Relaxed structures from a DFT study of interstitial Au in AlSb (F-43m)

They can include metastable forms and reference structures, such as a clean host or a free molecule. Learned potentials proposed many of the starting structures, and made any amorphous part.

A periodic cell (Al27AuSb27, charge +1), relaxed in r2SCAN+rVV10:
55
Lattice="9.2372 0 -9.2372 0 9.2372 -9.2372 9.2372 9.2372 0" pbc="T T T"
Sb 13.867 13.868 -16.972
Sb 10.787 10.77 -16.949
Sb 16.883 16.879 -16.885
Al 12.333 9.256 -15.394
Al 15.342 18.404 -15.344
Sb 10.703 13.83 -14.053
Sb 10.805 7.709 -13.868
Sb 13.922 10.808 -13.92
Sb 16.97 13.867 -13.868
Sb 7.648 10.719 -13.83
Sb 13.802 16.877 -13.806
Al 12.379 12.293 -12.38
Al 9.248 3.091 -12.312
Al 6.228 6.182 -12.324
Al 9.28 9.242 -12.326
Au 11.53 14.591 -11.529
Sb 10.794 4.631 -10.796
Sb 7.74 7.727 -10.781
Sb 13.866 7.709 -10.808
Sb 4.638 10.813 -10.779
Sb 10.821 10.806 -10.822
Sb 16.943 10.771 -10.784
Sb 7.721 13.897 -10.826
Sb 14.05 13.841 -10.704
Sb 10.755 17.105 -10.731
Al 9.262 6.16 -9.262
Al 12.324 9.241 -9.281
Al 6.219 9.297 -9.264
Al 9.305 12.387 -9.301
Al 3.162 6.229 -9.185
Al 9.124 0.009 -9.126
Al 6.202 2.955 -9.12
Sb 7.762 10.855 -7.757
Sb 7.708 4.64 -7.713
Sb 10.78 7.726 -7.739
Sb 4.698 7.781 -7.69
Sb 10.83 13.898 -7.718
Sb 13.826 10.719 -7.65
Al 9.117 2.952 -6.21
Al 3.088 3.102 -6.162
Al 0.044 6.156 -6.158
Al 6.173 6.169 -6.165
Al 12.322 6.177 -6.227
Al 9.268 9.295 -6.214
Al 6.211 12.364 -6.213
Sb 7.702 7.777 -4.689
Sb 4.637 4.634 -4.636
Sb 10.779 10.813 -4.633
Al 3.098 0.063 -3.095
Al 6.166 3.103 -3.087
Al 3.097 6.162 -3.099
Al 9.198 6.229 -3.15
Al 6.16 9.253 -3.096
Al 3.077 3.092 -0.015
Al 6.158 6.157 -0.046

A periodic cell (Al27AuSb27, charge -1), relaxed in r2SCAN+rVV10:
55
Lattice="9.2372 0 -9.2372 0 9.2372 -9.2372 9.2372 9.2372 0" pbc="T T T"
Sb 13.883 13.879 -17.023
Sb 10.773 10.818 -16.915
Sb 16.929 16.963 -16.922
Al 12.295 9.235 -15.395
Al 15.358 12.349 -15.36
Al 12.385 15.34 -15.322
Sb 17.025 13.865 -13.883
Sb 10.76 7.731 -13.834
Sb 13.845 10.693 -13.833
Sb 7.696 10.794 -13.836
Au 13.795 13.755 -13.83
Sb 10.682 13.881 -13.806
Sb 13.841 17.057 -13.847
Al 15.301 15.313 -12.402
Al 9.254 3.098 -12.307
Al 12.307 6.181 -12.303
Al 9.196 9.228 -12.274
Al 15.405 9.232 -12.283
Al 12.301 12.316 -12.298
Sb 10.762 4.651 -10.756
Sb 7.62 7.64 -10.831
Sb 13.837 7.732 -10.756
Sb 4.617 10.786 -10.754
Sb 16.924 10.819 -10.764
Sb 7.698 13.864 -10.759
Sb 10.763 16.966 -10.752
Sb 10.742 10.768 -10.747
Sb 13.806 13.87 -10.674
Al 9.225 0.039 -9.217
Al 6.141 3.103 -9.202
Al 12.312 3.1 -9.245
Al 3.052 6.189 -9.188
Al 9.222 6.213 -9.232
Al 6.183 9.232 -9.248
Al 12.273 9.235 -9.2
Al 9.22 12.299 -9.211
Sb 7.696 4.651 -7.692
Sb 4.619 7.731 -7.692
Sb 7.686 10.778 -7.684
Sb 13.836 10.791 -7.692
Sb 10.765 13.864 -7.689
Sb 10.807 7.66 -7.636
Al 6.155 0.051 -6.153
Al 0.031 6.189 -6.164
Al 9.244 9.24 -6.176
Al 3.069 3.093 -6.141
Al 9.212 3.106 -6.138
Al 6.152 6.183 -6.146
Sb 4.612 4.64 -4.605
Sb 7.697 7.729 -4.61
Sb 10.761 10.786 -4.611
Al 3.06 0.045 -3.055
Al 6.149 3.092 -3.062
Al 9.196 6.194 -3.043
Al 6.173 6.194 -0.029

A periodic cell (Al27AuSb27, net moment 1 μB), relaxed in r2SCAN+rVV10:
55
Lattice="9.2372 0 -9.2372 0 9.2372 -9.2372 9.2372 9.2372 0" pbc="T T T"
Sb 13.861 13.88 -16.988
Sb 10.767 10.802 -16.927
Sb 16.929 16.961 -16.922
Al 9.254 6.189 -15.4
Al 12.292 9.243 -15.398
Al 15.391 12.327 -15.388
Al 12.333 15.389 -15.362
Sb 16.992 13.875 -13.858
Sb 10.768 7.721 -13.84
Sb 13.839 10.737 -13.832
Sb 7.691 10.798 -13.835
Au 13.8 13.778 -13.827
Sb 10.706 13.867 -13.829
Sb 13.845 17.026 -13.849
Al 9.247 3.088 -12.297
Al 12.311 6.177 -12.306
Al 9.207 9.231 -12.3
Al 15.405 9.241 -12.285
Al 12.269 12.296 -12.265
Al 15.346 15.372 -12.344
Sb 10.768 4.646 -10.764
Sb 7.66 7.68 -10.788
Sb 13.844 7.721 -10.763
Sb 4.618 10.795 -10.76
Sb 16.932 10.802 -10.761
Sb 7.697 13.869 -10.76
Sb 10.77 16.96 -10.763
Sb 10.731 10.753 -10.735
Sb 13.829 13.861 -10.7
Al 9.231 0.018 -9.225
Al 6.16 3.084 -9.205
Al 12.302 3.089 -9.241
Al 3.054 6.186 -9.203
Al 9.223 6.181 -9.228
Al 15.408 6.191 -9.249
Al 6.155 9.237 -9.237
Al 12.301 9.237 -9.209
Al 9.218 12.317 -9.213
Sb 7.686 4.647 -7.683
Sb 4.611 7.72 -7.686
Sb 10.775 7.692 -7.671
Sb 7.689 10.771 -7.69
Sb 13.837 10.797 -7.688
Sb 10.764 13.867 -7.69
Al 6.162 0.045 -6.158
Al 9.211 3.085 -6.157
Al 9.235 9.243 -6.152
Al 3.068 3.098 -6.143
Al 6.145 6.179 -6.139
Sb 4.609 4.636 -4.605
Sb 7.691 7.72 -4.606
Sb 10.764 10.793 -4.612
Al 3.061 0.042 -3.056
Al 6.15 3.101 -3.064
Al 9.212 6.189 -3.048

A periodic cell (Al27AuSb27, net moment 1 μB), relaxed in r2SCAN+rVV10 with forces of up to 0.13 eV/Å left:
55
Lattice="9.2372 0 -9.2372 0 9.2372 -9.2372 9.2372 9.2372 0" pbc="T T T"
Sb 10.739 10.784 -16.971
Sb 13.816 13.86 -16.976
Sb 16.913 16.934 -16.975
Al 15.347 12.33 -15.429
Al 18.451 15.414 -15.43
Sb 10.759 7.698 -13.892
Sb 7.664 10.791 -13.886
Sb 13.833 10.772 -13.905
Sb 10.73 13.868 -13.895
Sb 16.918 13.853 -13.912
Sb 13.837 16.93 -13.912
Al 9.21 9.237 -12.379
Al 12.299 12.328 -12.401
Al 15.375 15.387 -12.377
Al 12.292 6.191 -12.309
Al 15.299 9.236 -12.286
Al 18.424 12.334 -12.328
Al 12.329 18.436 -12.33
Sb 10.745 10.808 -10.892
Sb 10.741 4.628 -10.805
Sb 7.674 7.696 -10.841
Sb 4.593 10.784 -10.809
Sb 16.9 10.778 -10.81
Sb 7.665 13.861 -10.769
Sb 13.837 13.852 -10.84
Sb 10.749 16.936 -10.809
Sb 13.748 7.756 -10.717
Al 12.278 3.078 -9.272
Al 9.183 6.149 -9.282
Al 15.341 6.182 -9.272
Al 6.115 9.201 -9.306
Al 9.246 12.305 -9.262
Al 15.387 12.335 -9.285
Al 12.328 15.416 -9.304
Al 12.175 9.347 -9.156
Sb 7.654 4.635 -7.723
Sb 10.687 7.647 -7.687
Sb 4.595 7.7 -7.727
Sb 7.588 10.754 -7.733
Sb 13.902 10.809 -7.711
Sb 10.786 13.937 -7.735
Au 10.527 10.849 -7.472
Al 9.197 3.085 -6.198
Al 6.102 6.145 -6.173
Al 12.283 6.145 -6.189
Al 3.044 9.242 -6.202
Al 15.396 9.232 -6.191
Al 12.306 12.315 -6.175
Al 9.12 9.165 -6.1
Sb 4.574 4.63 -4.608
Sb 7.583 7.66 -4.56
Sb 10.746 10.757 -4.548
Al 6.142 3.091 -3.094
Al 9.201 6.143 -3.084
Al 9.208 9.241 -0.037

A periodic cell (Al27AuSb27, charge -1), relaxed in r2SCAN+rVV10 with forces of up to 0.19 eV/Å left:
55
Lattice="9.2372 0 -9.2372 0 9.2372 -9.2372 9.2372 9.2372 0" pbc="T T T"
Al 12.334 12.348 -18.428
Al 15.4 15.404 -18.43
Sb 10.784 10.887 -16.878
Sb 13.895 13.852 -16.891
Sb 16.859 16.98 -16.902
Al 12.342 15.382 -15.357
Al 6.138 9.247 -15.343
Al 9.228 12.339 -15.33
Al 15.469 12.354 -15.326
Sb 13.894 10.766 -13.87
Sb 17.077 13.955 -13.931
Sb 7.697 10.777 -13.796
Sb 10.805 13.841 -13.81
Sb 13.883 16.923 -13.817
Sb 10.804 7.746 -13.708
Al 9.235 3.116 -12.322
Al 6.257 6.13 -12.347
Al 3.118 9.243 -12.315
Al 15.433 9.267 -12.281
Al 6.16 12.317 -12.255
Al 12.381 12.297 -12.307
Al 9.244 15.365 -12.297
Al 12.333 6.169 -12.25
Al 9.243 9.257 -12.23
Sb 10.821 16.913 -10.859
Sb 13.969 13.828 -10.813
Sb 10.794 4.617 -10.745
Sb 7.717 7.693 -10.735
Sb 13.895 7.714 -10.748
Sb 4.622 10.772 -10.72
Sb 10.822 10.793 -10.749
Sb 17.021 10.768 -10.744
Sb 7.716 13.857 -10.721
Al 3.169 6.103 -9.263
Al 6.217 3.053 -9.23
Al 9.26 6.154 -9.197
Al 0.066 9.193 -9.162
Al 12.346 9.238 -9.203
Al 6.216 9.253 -9.206
Al 9.27 12.296 -9.209
Au 1.79 7.764 -7.885
Sb 7.713 4.613 -7.662
Sb 4.76 7.683 -7.673
Sb 10.807 7.694 -7.66
Sb 7.733 10.789 -7.654
Sb 13.89 10.787 -7.674
Sb 10.855 13.77 -7.708
Al 0.221 6.349 -6.312
Al 3.115 3.054 -6.123
Al 6.199 6.131 -6.098
Al 3.068 9.203 -6.146
Al 9.266 9.233 -6.12
Sb 4.623 4.621 -4.567
Sb 7.719 7.697 -4.575
Sb 10.801 10.786 -4.584

A periodic cell (Al27AuSb27, net moment 1 μB), relaxed in r2SCAN+rVV10 with forces of up to 0.11 eV/Å left:
55
Lattice="9.2372 0 -9.2372 0 9.2372 -9.2372 9.2372 9.2372 0" pbc="T T T"
Sb 10.808 10.727 -16.978
Sb 13.917 13.847 -16.926
Sb 16.924 16.947 -16.943
Sb 7.753 10.863 -13.959
Sb 10.757 7.708 -13.865
Sb 16.921 13.87 -13.862
Sb 13.859 16.972 -13.894
Sb 13.833 10.767 -13.848
Sb 10.778 13.891 -13.798
Al 9.21 9.289 -12.377
Al 15.366 9.216 -12.315
Al 12.307 12.315 -12.307
Al 15.373 15.418 -12.345
Sb 10.747 4.604 -10.869
Sb 4.656 10.778 -10.854
Sb 7.681 7.745 -10.838
Sb 13.825 7.687 -10.773
Sb 10.751 10.785 -10.793
Sb 16.901 10.761 -10.777
Sb 7.673 13.859 -10.788
Sb 13.846 13.877 -10.799
Sb 10.772 16.952 -10.799
Al 9.192 6.187 -9.291
Al 6.148 9.248 -9.27
Al 12.3 9.26 -9.262
Al 3.116 12.28 -9.287
Al 15.355 12.313 -9.262
Al 12.302 15.406 -9.256
Al 9.218 12.324 -9.249
Au 10.937 4.775 -7.933
Sb 7.618 4.66 -7.748
Sb 4.607 7.715 -7.727
Sb 10.737 7.783 -7.707
Sb 7.674 10.783 -7.714
Sb 13.834 10.783 -7.713
Sb 10.759 13.869 -7.72
Al 9.331 3.195 -6.287
Al 6.175 0.043 -6.171
Al 6.109 6.167 -6.174
Al 12.295 6.168 -6.159
Al 3.078 9.217 -6.16
Al 12.29 12.323 -6.181
Al 9.227 15.401 -6.172
Al 9.179 9.255 -6.143
Al 6.162 12.284 -6.128
Sb 4.594 4.62 -4.637
Sb 7.663 7.685 -4.623
Sb 10.755 10.781 -4.638
Al 6.188 3.083 -3.147
Al 3.07 6.168 -3.109
Al 9.21 6.172 -3.061
Al 12.309 9.245 -3.11
Al 9.18 12.276 -3.103
Al 6.16 6.169 -0.012
Al 9.225 9.225 -0.017

A periodic cell (Al27AuSb27, net moment 1 μB), relaxed in r2SCAN+rVV10:
55
Lattice="9.2372 0 -9.2372 0 9.2372 -9.2372 9.2372 9.2372 0" pbc="T T T"
Sb 10.772 10.785 -16.992
Sb 13.868 13.848 -16.994
Sb 16.926 16.946 -16.988
Al 9.231 6.227 -15.389
Al 12.244 9.255 -15.373
Al 15.384 12.342 -15.404
Sb 7.656 10.823 -13.978
Sb 13.852 10.787 -13.894
Sb 10.784 13.844 -13.921
Sb 16.932 13.883 -13.887
Sb 13.861 16.926 -13.922
Sb 10.669 7.809 -13.794
Al 12.256 6.216 -12.367
Al 12.341 12.336 -12.363
Al 15.381 15.395 -12.352
Al 9.079 9.398 -12.21
Sb 10.765 4.635 -10.822
Sb 7.643 7.661 -10.763
Sb 13.843 7.711 -10.826
Sb 4.514 10.764 -10.845
Sb 10.839 10.829 -10.79
Sb 16.921 10.795 -10.819
Sb 13.841 13.881 -10.805
Sb 7.703 13.956 -10.848
Sb 10.766 16.941 -10.822
Au 7.388 11.039 -10.504
Al 9.228 6.147 -9.271
Al 12.326 9.242 -9.274
Al 9.26 12.35 -9.259
Al 15.38 12.331 -9.278
Al 12.296 15.412 -9.267
Al 6.096 9.201 -9.212
Sb 10.787 7.688 -7.751
Sb 7.672 4.638 -7.736
Sb 4.537 7.707 -7.669
Sb 13.835 10.803 -7.737
Sb 10.75 13.914 -7.702
Sb 7.709 10.775 -7.625
Al 9.234 3.092 -6.241
Al 12.325 6.142 -6.219
Al 6.133 6.171 -6.192
Al 9.275 9.198 -6.177
Al 15.376 9.24 -6.233
Al 12.296 12.341 -6.203
Sb 4.563 4.67 -4.658
Sb 7.686 7.705 -4.663
Sb 10.77 10.794 -4.662
Al 6.126 3.106 -3.17
Al 9.271 6.181 -3.169
Al 12.287 9.196 -3.17
Al 6.153 9.249 -3.118
Al 9.226 12.328 -3.117
Al 9.224 9.25 -0.051
Al 3.057 3.099 -0.044
Al 6.14 6.184 -0.046

A periodic cell (Al27AuSb27, net moment 1 μB), relaxed in r2SCAN+rVV10:
55
Lattice="9.2372 0 -9.2372 0 9.2372 -9.2372 9.2372 9.2372 0" pbc="T T T"
Sb 10.792 10.787 -16.946
Sb 13.867 13.868 -16.947
Sb 16.931 16.934 -16.931
Al 9.245 6.184 -15.372
Al 15.392 18.469 -15.393
Sb 10.778 13.852 -13.962
Sb 10.809 7.726 -13.872
Sb 7.691 10.774 -13.856
Sb 13.948 10.781 -13.947
Sb 16.949 13.868 -13.863
Sb 13.855 16.935 -13.853
Al 12.401 12.289 -12.4
Al 6.198 6.186 -12.334
Al 9.256 9.239 -12.335
Au 11.043 14.075 -11.05
Sb 10.795 4.639 -10.792
Sb 7.718 7.725 -10.785
Sb 13.873 7.725 -10.805
Sb 4.633 10.795 -10.782
Sb 10.847 10.755 -10.845
Sb 16.947 10.789 -10.79
Sb 7.643 13.917 -10.825
Sb 13.961 13.854 -10.778
Sb 10.779 17.037 -10.779
Al 9.396 12.481 -9.394
Al 9.257 6.174 -9.255
Al 12.334 9.236 -9.255
Al 9.213 0.026 -9.213
Al 6.189 3.048 -9.207
Al 3.113 6.191 -9.23
Al 15.375 6.182 -9.245
Al 6.226 9.305 -9.24
Sb 7.819 10.896 -7.817
Sb 7.71 4.642 -7.711
Sb 4.674 7.75 -7.73
Sb 10.785 7.723 -7.715
Sb 13.855 10.774 -7.693
Sb 10.824 13.917 -7.637
Al 9.206 3.047 -6.189
Al 6.177 6.188 -6.176
Al 12.337 6.185 -6.195
Al 3.11 9.25 -6.185
Al 9.244 9.308 -6.224
Al 6.241 12.331 -6.237
Al 3.099 3.087 -6.147
Sb 7.725 7.757 -4.676
Sb 4.641 4.647 -4.639
Sb 10.786 10.795 -4.63
Al 3.103 0.037 -3.1
Al 0.017 3.096 -3.085
Al 6.15 3.088 -3.097
Al 3.097 6.174 -3.095
Al 9.228 6.197 -3.119
Al 6.185 9.252 -3.107
Al 3.088 3.095 -0.013

A periodic cell (Al64AuSb64, charge +1), relaxed in r2SCAN+rVV10:
129
Lattice="-12.3163 0 12.3163 0 12.3163 12.3163 -12.3163 12.3163 0" pbc="T T T"
Al -0.124 0.021 0.122
Al -6.123 6.026 0.129
Al -3.092 6.135 3.091
Al -9.244 6.165 3.106
Al -12.305 9.227 3.106
Al -6.156 9.237 3.098
Al -9.237 12.322 3.1
Al -12.337 15.376 3.088
Sb -4.633 4.605 4.633
Sb -7.698 7.703 4.631
Sb -10.769 10.777 4.63
Sb -13.869 13.838 4.632
Al -0.131 6.025 6.122
Al -9.236 3.091 6.159
Al -12.322 6.151 6.18
Al -6.164 6.157 6.167
Al -15.379 9.238 6.162
Al -9.239 9.234 6.174
Al -3.093 9.238 6.159
Al -12.313 12.312 6.166
Al -6.164 12.317 6.165
Al -15.437 15.35 6.165
Al -9.238 15.389 6.163
Sb -7.703 4.625 7.706
Sb -10.78 7.694 7.71
Sb -4.628 7.705 7.699
Sb -13.847 10.776 7.707
Sb -7.702 10.78 7.704
Sb -16.966 13.824 7.715
Sb -10.769 13.851 7.701
Sb -13.917 16.874 7.741
Al -9.227 0.048 9.229
Al -6.157 3.09 9.239
Al -9.247 6.153 9.248
Al -3.104 6.165 9.245
Al -18.425 9.248 9.233
Al -12.32 9.229 9.247
Al -6.172 9.233 9.241
Al -15.38 12.32 9.242
Al -9.245 12.305 9.245
Al -3.099 12.322 9.238
Al -12.307 15.373 9.245
Al -6.162 15.387 9.239
Al -12.321 3.075 9.254
Al -15.398 6.152 9.255
Sb -10.788 4.615 10.788
Sb -13.859 7.689 10.788
Sb -7.709 7.695 10.781
Sb -16.913 10.787 10.786
Sb -10.785 10.768 10.785
Sb -4.63 10.776 10.771
Sb -20.007 13.876 10.786
Sb -13.848 13.854 10.789
Sb -7.701 13.85 10.77
Sb -16.944 16.942 10.788
Sb -10.763 16.929 10.763
Sb -13.864 20.029 10.761
Al -9.255 3.074 12.322
Al -12.329 6.145 12.328
Al -6.18 6.151 12.323
Al -15.398 9.223 12.321
Al -9.247 9.229 12.32
Al -3.107 9.226 12.307
Al -18.443 12.349 12.308
Al -12.325 12.298 12.325
Al -6.166 12.311 12.313
Al -15.375 15.418 12.312
Al -9.246 15.372 12.308
Al -3.089 15.377 12.338
Al -12.288 18.506 12.29
Al -21.503 9.28 12.386
Sb -7.707 10.775 13.847
Sb -10.79 13.853 13.85
Sb -13.829 16.968 13.831
Sb -13.866 4.606 13.867
Sb -16.94 7.692 13.874
Sb -10.789 7.688 13.858
Sb -19.966 10.827 13.879
Sb -13.867 10.763 13.867
Sb -23.102 13.844 13.871
Sb -4.632 13.838 13.869
Sb -16.913 13.883 13.855
Sb -20.033 16.926 13.865
Sb -7.741 16.875 13.916
Sb -16.947 20.004 13.851
Sb -10.758 20.03 13.864
Sb -13.913 23.042 13.913
Al -9.256 6.152 15.398
Al -12.322 9.223 15.397
Al -6.162 9.237 15.38
Al -15.393 12.325 15.394
Al -9.241 12.32 15.38
Al -18.468 15.403 15.393
Al -12.312 15.416 15.378
Al -6.165 15.352 15.436
Al -15.378 18.485 15.379
Al -15.435 24.616 15.435
Sb -13.874 7.692 16.939
Sb -16.934 10.792 16.937
Sb -10.785 10.786 16.913
Sb -20.004 13.867 16.939
Sb -13.854 13.88 16.916
Sb -23.104 16.914 16.938
Sb -16.917 16.944 16.917
Sb -10.787 16.941 16.946
Sb -20.013 20.01 16.913
Sb -13.849 20.006 16.946
Sb -7.715 13.825 16.965
Sb -16.966 23.071 16.966
Al -9.234 9.246 18.425
Al -12.304 12.348 18.445
Al -18.445 18.498 18.445
Al -15.392 15.403 18.469
Al -18.51 24.594 18.509
Sb -23.166 19.973 19.841
Sb -13.874 10.828 19.97
Sb -16.937 13.867 20.005
Sb -10.783 13.877 20.009
Sb -19.972 16.936 19.974
Sb -13.864 16.927 20.033
Sb -16.913 20.011 20.012
Sb -20.053 23.053 20.052
Al -12.384 9.277 21.508
Al -21.52 18.418 21.517
Au -22.356 20.734 22.353
Sb -13.871 13.847 23.101
Sb -16.938 16.915 23.104
Sb -23.137 23.248 23.142
Sb -19.842 19.975 23.166

A periodic cell (Al64AuSb64, charge -1), relaxed in r2SCAN+rVV10:
129
Lattice="-12.3163 0 12.3163 0 12.3163 12.3163 -12.3163 12.3163 0" pbc="T T T"
Al -6.15 6.147 0.036
Al -9.255 9.251 0.037
Al -3.079 0.005 3.076
Sb -4.612 4.615 4.607
Sb -7.698 7.688 4.607
Sb -10.777 10.777 4.606
Sb -13.849 13.864 4.607
Al -6.142 0.04 6.14
Al -6.153 6.152 6.149
Al -9.236 9.235 6.146
Al -15.353 9.252 6.135
Al -12.317 12.319 6.149
Al -9.25 15.358 6.145
Al -3.074 3.078 6.154
Al -0.036 6.149 6.15
Sb -7.693 4.61 7.687
Sb -10.775 7.694 7.685
Sb -4.611 7.69 7.691
Sb -13.848 10.793 7.691
Sb -7.693 10.774 7.688
Sb -10.791 13.845 7.698
Sb -16.913 13.859 7.696
Sb -13.859 16.916 7.702
Al -9.241 0.039 9.241
Al -15.353 6.152 9.237
Al -9.231 6.156 9.226
Al -12.319 9.236 9.224
Al -6.149 9.237 9.23
Al -15.416 12.289 9.25
Al -9.233 12.316 9.23
Al -18.472 15.385 9.23
Al -15.39 18.468 9.239
Al -0.036 9.254 9.258
Al -12.324 15.38 9.251
Al -6.142 15.357 9.252
Sb -16.976 10.723 10.735
Sb -10.773 4.619 10.767
Sb -13.845 7.704 10.782
Sb -7.691 7.696 10.768
Sb -10.774 10.771 10.762
Sb -4.609 10.778 10.773
Sb -13.866 13.832 10.774
Sb -7.7 13.844 10.788
Sb -20.006 13.859 10.789
Sb -16.932 16.922 10.772
Sb -10.781 16.919 10.778
Sb -13.86 20.005 10.793
Al -12.308 0.01 12.308
Al -15.399 3.098 12.307
Al -9.23 3.081 12.31
Al -12.312 6.162 12.309
Al -15.405 9.25 12.298
Al -9.232 9.238 12.31
Al -18.457 12.291 12.294
Al -12.317 12.304 12.313
Al -6.153 12.317 12.314
Al -15.396 15.378 12.315
Al -9.253 15.38 12.32
Al -18.468 18.47 12.311
Al -12.319 18.451 12.318
Al -15.389 21.552 12.318
Sb -10.783 7.702 13.841
Sb -13.856 10.766 13.85
Sb -7.697 10.79 13.843
Sb -16.937 13.836 13.847
Sb -4.611 13.863 13.846
Sb -20.003 16.92 13.844
Sb -16.916 20.005 13.845
Sb -13.85 23.105 13.848
Sb -13.85 4.625 13.85
Sb -16.92 7.701 13.856
Sb -20.012 10.789 13.858
Sb -10.779 13.834 13.862
Sb -23.093 13.87 13.854
Sb -13.861 16.92 13.858
Sb -7.705 16.916 13.856
Sb -10.794 20.006 13.859
Al -6.137 9.252 15.349
Al -12.306 3.099 15.399
Al -15.391 6.163 15.389
Al -9.238 6.152 15.353
Al -18.476 9.234 15.386
Al -12.304 9.248 15.396
Al -21.552 12.322 15.387
Al -15.391 12.308 15.389
Al -9.251 12.293 15.408
Al -18.459 15.388 15.389
Al -12.319 15.379 15.394
Al -6.159 15.393 15.387
Al -15.404 18.45 15.401
Al -9.243 18.466 15.387
Al -12.321 21.552 15.387
Sb -19.997 20.015 16.82
Sb -13.857 7.702 16.918
Sb -16.933 10.767 16.93
Sb -20.01 13.848 16.919
Sb -13.851 13.837 16.935
Sb -7.7 13.858 16.913
Sb -16.954 16.934 16.947
Sb -10.778 16.925 16.93
Sb -23.08 16.952 16.94
Sb -13.85 20.006 16.914
Sb -16.932 23.096 16.93
Sb -10.746 10.732 16.962
Al -15.386 9.236 18.473
Al -18.468 12.317 18.467
Al -12.299 12.295 18.456
Al -15.396 15.39 18.454
Al -9.237 15.385 18.468
Al -18.504 18.507 18.503
Al -12.319 18.469 18.466
Al -21.486 21.491 18.536
Sb -13.859 10.79 20.012
Sb -16.92 13.848 20.008
Sb -10.79 13.858 20.005
Sb -20.017 16.822 20.02
Sb -13.849 16.918 20.001
Au -20.05 19.921 20.022
Sb -23.205 20.009 20.028
Sb -16.82 20.01 19.994
Sb -20.01 23.206 20.003
Al -12.314 15.396 21.543
Al -21.549 18.483 21.549
Al -18.552 21.475 21.47
Al -15.387 12.323 21.552
Sb -13.854 13.87 23.093
Sb -16.938 16.951 23.08
Sb -23.085 23.101 23.088
Sb -20.029 20.004 23.204

A periodic cell (Al64AuSb64, net moment 1 μB), relaxed in r2SCAN+rVV10:
129
Lattice="-12.3163 0 12.3163 0 12.3163 12.3163 -12.3163 12.3163 0" pbc="T T T"
Al -6.145 6.141 0.026
Al -9.261 9.254 0.027
Al -3.07 0.008 3.073
Al -6.163 9.233 3.082
Al -9.239 12.315 3.08
Sb -4.611 4.618 4.608
Sb -7.7 7.688 4.618
Sb -10.776 10.771 4.617
Sb -13.848 13.86 4.615
Al -6.141 0.028 6.139
Al -0.025 6.142 6.143
Al -15.368 9.256 6.136
Al -9.26 15.375 6.137
Al -3.076 3.079 6.153
Al -6.154 6.151 6.153
Al -9.237 9.232 6.156
Al -3.082 9.234 6.163
Al -12.314 12.316 6.155
Al -6.161 12.314 6.164
Sb -7.694 4.61 7.691
Sb -10.776 7.691 7.693
Sb -4.618 7.688 7.7
Sb -13.85 10.783 7.696
Sb -7.697 10.768 7.7
Sb -10.782 13.85 7.699
Sb -16.924 13.859 7.695
Sb -13.86 16.925 7.7
Al -9.25 0.03 9.249
Al -12.313 3.083 9.232
Al -15.369 6.147 9.246
Al -9.232 6.155 9.232
Al -12.315 9.235 9.231
Al -6.152 9.234 9.238
Al -15.406 12.303 9.24
Al -9.234 12.315 9.236
Al -3.075 12.318 9.241
Al -18.471 15.391 9.234
Al -12.329 15.379 9.24
Al -15.395 18.467 9.242
Al -0.026 9.257 9.263
Al -6.136 15.375 9.261
Al -9.265 18.449 9.264
Sb -10.774 4.621 10.773
Sb -13.852 7.702 10.779
Sb -7.693 7.693 10.775
Sb -16.952 10.755 10.761
Sb -10.772 10.771 10.771
Sb -4.613 10.775 10.777
Sb -13.864 13.839 10.779
Sb -20.008 13.86 10.784
Sb -7.698 13.851 10.782
Sb -16.933 16.925 10.78
Sb -10.801 16.904 10.798
Sb -13.862 20.007 10.787
Al -12.313 0.011 12.317
Al -15.388 3.083 12.317
Al -9.233 3.082 12.313
Al -12.312 6.165 12.311
Al -15.405 9.236 12.309
Al -9.231 9.236 12.314
Al -18.471 12.303 12.309
Al -12.32 12.303 12.316
Al -6.154 12.317 12.315
Al -15.398 15.382 12.321
Al -9.243 15.379 12.327
Al -18.469 18.472 12.315
Al -12.327 18.464 12.326
Al -15.391 21.554 12.319
Sb -10.78 7.704 13.85
Sb -4.613 13.858 13.85
Sb -20.008 16.929 13.85
Sb -13.85 4.627 13.851
Sb -16.933 7.699 13.861
Sb -20.015 10.78 13.862
Sb -13.865 10.766 13.853
Sb -7.696 10.784 13.85
Sb -16.941 13.842 13.856
Sb -10.783 13.84 13.862
Sb -23.086 13.862 13.856
Sb -13.865 16.925 13.863
Sb -7.703 16.924 13.859
Sb -16.925 20.011 13.851
Sb -10.787 20.006 13.861
Sb -13.849 23.099 13.852
Al -12.315 3.084 15.389
Al -9.246 6.149 15.367
Al -15.391 6.163 15.391
Al -12.317 9.239 15.396
Al -6.135 9.258 15.368
Al -15.4 12.305 15.397
Al -9.243 12.304 15.402
Al -18.475 15.388 15.393
Al -12.324 15.382 15.396
Al -6.155 15.394 15.39
Al -15.401 18.466 15.4
Al -9.243 18.467 15.396
Al -12.318 21.552 15.392
Sb -13.861 7.701 16.931
Sb -16.942 10.77 16.942
Sb -10.771 10.758 16.945
Sb -20.015 13.848 16.932
Sb -13.86 13.842 16.938
Sb -7.698 13.858 16.921
Sb -23.094 16.943 16.926
Sb -16.936 16.921 16.934
Sb -10.783 16.924 16.931
Sb -20.004 20.016 16.857
Sb -13.852 20.009 16.924
Sb -16.925 23.105 16.927
Al -12.314 12.305 18.47
Al -15.396 15.387 18.473
Al -9.237 15.39 18.469
Al -18.474 18.475 18.474
Al -12.317 18.471 18.469
Al -21.533 21.536 18.496
Sb -13.862 10.78 20.015
Sb -16.93 13.849 20.017
Sb -10.785 13.859 20.007
Sb -20.019 16.854 20.021
Sb -13.852 16.927 20.007
Au -20.056 19.929 20.029
Sb -23.175 20.008 20.028
Sb -16.857 20.013 20.002
Sb -20.014 23.174 20.009
Al -18.508 21.523 21.523
Sb -13.85 13.863 23.091
Sb -16.925 16.941 23.098
Sb -23.092 23.105 23.096
Sb -20.031 20.003 23.174
